According to DFT (r2SCAN), scheelite-type WPbO₄ has a calculated band-gap energy of 3.57 eV. As measured, it has a band gap of 4.7 eV (thermoluminescence and photocurrent).

At the DFT (LDA) level, ordered Ge₁.₅Si₁.₅N₄ (space group P6̄, hexagonal) (+2% uniaxial deformation along [0001], cell otherwise fixed) shows a calculated band-gap energy of 2.65 eV.

According to DFT (LDA), C₃Si (space group P4̄m2, tetragonal) has a calculated band-gap energy of 1.29 eV.

At the DFT (PBE) level, Li₄RbCsCl₆ (space group C2/m, monoclinic) (-1% equibiaxial strain in (001)) shows a calculated band-gap energy of 5.23 eV.

At the LAK level, ordered Hf₀.₂Zr₀.₄Ti₀.₄N (space group R3m, rhombohedral) (+1.5% equibiaxial strain in (0001)) shows a calculated band-gap energy of 0.00 eV.

According to DFT (PBE), a 2D sheet of GeBrI (under an in-plane biaxial strain of +1.5%) has a calculated band-gap energy of 2.23 eV.

At the r2SCAN+SOC level, t-HfO₂ shows a calculated band-gap energy of 5.28 eV. Experiment gives HfO2 (phase not stated) a band gap of 6.0 eV (gate dielectric).

According to PBE0@PBE, a 2D sheet of GaAl₂In₃Se₆ (under an in-plane biaxial strain of +2.25%) has a calculated band-gap energy of 2.96 eV.

According to DFT (LDA), MgAl2 (space group Fd-3m) (+0.75% biaxial strain in the (001) plane) has a calculated band-gap energy of 0.00 eV.

According to DFT (PBEsol), RbGeBrI₂ (space group Cm, monoclinic) (+3.6% uniaxial deformation along [001], cell otherwise fixed) has a calculated band-gap energy of 0.82 eV.

According to HSE06@PBE, ordered Cd₀.₅Zn₀.₅Se₀.₅Te₀.₅ (space group R3m, rhombohedral) has a calculated band-gap energy of 1.53 eV.

According to hybrid DFT (HSE06), ordered WS₁.₅Se₀.₅ (space group Pmn2₁, orthorhombic) has a calculated band-gap energy of 1.44 eV.

At the PBE+D3(BJ) level, CuCl₂ (space group Fm3̄m, cubic) shows a calculated band-gap energy of 0.00 eV.

According to PBEsol+SOC, a sheet of InGaTe3 has a calculated band-gap energy of 0.00 eV.

According to DFT (PBE), NiCo₂Si₆ (space group I4/mmm, tetragonal) (+2.4% equibiaxial strain in (001)) has a calculated band-gap energy of 0.00 eV.

According to HSE06@PBE, β-SnF₂ (uniaxial strain ε = -1% along [100]) has a calculated band-gap energy of 4.26 eV.

At the PBEsol+D3(BJ) level, Cu2O (space group Pn-3m) shows a calculated band-gap energy of 0.58 eV. In the lab, it shows a band gap of 2.0 eV (cuprite).

According to HSE06@PBE, Zn2HfSiO6 (space group P21/c) has a calculated band-gap energy of 5.15 eV.

At the HSEsol level, AlSb (space group P6₃/mmc, hexagonal) shows a calculated band-gap energy of 0.00 eV. Experiment gives AlSb (cubic, F-43m) a band gap of 1.62 eV (298 K).

At the PW91 level, ordered Hf₀.₂₅Zr₀.₂₅Ti₀.₅N (space group Pmmm, orthorhombic) (under biaxial strain of +1.6% in the (010) plane, other dimensions fixed) shows a calculated band-gap energy of 0.00 eV.

At the DFT (LDA) level, Mo₂V₂O₁₁ (space group R3̄m, rhombohedral) (uniaxial strain ε = -1.5% along [0001]) shows a calculated band-gap energy of 0.62 eV.

According to PBE+D3(BJ), InP₃O₉ (space group Cc, monoclinic) (under biaxial strain of +1.6% in the (001) plane, other dimensions fixed) has a calculated band-gap energy of 4.08 eV. Experimentally, unstrained InP3O9 (phase not stated) has a band gap of 5.6 eV.

At the HSE06@PBE level, HfSrS₃ (space group P4mm, tetragonal) shows a calculated band-gap energy of 1.63 eV.

According to hybrid DFT (HSE06), WZr₄HfN₆ (space group Pm, monoclinic) has a calculated band-gap energy of 0.00 eV.

At the optB88-vdW level, WZrC₂ (space group P6̄m2, hexagonal) (uniaxial strain ε = -1.2% along [11̄00]) shows a calculated band-gap energy of 0.00 eV.

According to DFT (PBEsol), InCuTe₂ (space group R3m, rhombohedral) (+1.6% equibiaxial strain in (0001)) has a calculated band-gap energy of 0.00 eV. Experimentally, unstrained InCuTe2 (chalcopyrite, I-42d) has a band gap of 0.95 eV (298 K).

At the DFT (PBEsol) level, B2 GaNi (space group Pm3̄m, cubic) (under biaxial strain of -3% in the (110) plane, other dimensions fixed) shows a calculated band-gap energy of 0.00 eV.

According to HSE06@PBE, BiAlO3 (space group P63/mmc) (on the lattice of InAlO3) has a calculated band-gap energy of 2.33 eV.

At the PBE0@PBE level, ordered Hf₀.₇₅Zr₀.₂₅O₂ (space group Cmmm, orthorhombic) (at p = 10 GPa) shows a calculated band-gap energy of 6.23 eV.

At the DFT (PBEsol) level, ordered Hg₀.₂₅Zn₀.₇₅O (space group P3m1, trigonal) shows a calculated band-gap energy of 0.00 eV.

According to optB86b-vdW, monoclinic NbAlO₄ has a calculated band-gap energy of 3.51 eV.

At the HSE06@PBE level, TlCsIF₂ (space group Imm2, orthorhombic) shows a calculated band-gap energy of 2.76 eV.